DFT results

PbAl2ZrO6 in I-42m, at 20 GPa
functional: r2SCAN
calculated minimum direct energy gap: 2.849 eV

Al₃P₂As in P3m1, #156, under biaxial strain of +1.5% in the (101̄0) plane
functional: r2SCAN
calculated minimum direct energy gap: 2.770 eV

Cd2Zn2TeSe3 in Fmm2
functional: r2SCAN0
calculated minimum direct energy gap: 2.490 eV

ordered Hf₀.₅Zr₀.₅S₂ in P4̄m2, #115
functional: PBEsol
calculated minimum direct energy gap: 0.764 eV

Zn₃S₂Te in P3m1, #156
functional: PBE
calculated minimum direct energy gap: 0.243 eV

MoSe2, sheet, on the lattice of MoS2
functional: PBEsol
calculated minimum direct energy gap: 1.960 eV

Sn2GeSe6 in P-31m
functional: r2SCAN0
calculated minimum direct energy gap: 2.333 eV

Y2GeSiO7 in Cm
functional: HSEsol
calculated minimum direct energy gap: 6.156 eV

Si2GeSn in P3m1
functional: HSE06
calculated minimum direct energy gap: 0.239 eV

In4Ga2Se5S, sheet, +1.5% biaxial strain in its plane
functional: PBEsol
calculated minimum direct energy gap: 1.575 eV

MgSnN₂ in P3m1, #156
functional: HSE06
calculated minimum direct energy gap: 0.735 eV
lab value: MgSnN2 (alloy, Fm-3m): band gap 2.3 eV

ordered MgSn₀.₅Ge₀.₅O₃ in R3, #146
functional: PBE
calculated minimum direct energy gap: 3.123 eV

Tl2Al2SSe3 in P3m1
functional: HSE06
calculated minimum direct energy gap: 1.357 eV

B1 NaBr, under biaxial strain of +1.5% in the (001) plane
functional: HSE06
calculated minimum direct energy gap: 5.360 eV
lab value: unstrained NaBr (Fm-3m): band gap 7.4 eV

TiSi₂C₃ in P3m1, #156, biaxially strained by -2.25% in the (0001) plane, cell otherwise fixed
functional: HSE06
calculated minimum direct energy gap: 1.798 eV

In₂SbBr in Cm, #8
functional: PBE+D3
calculated minimum direct energy gap: 0.400 eV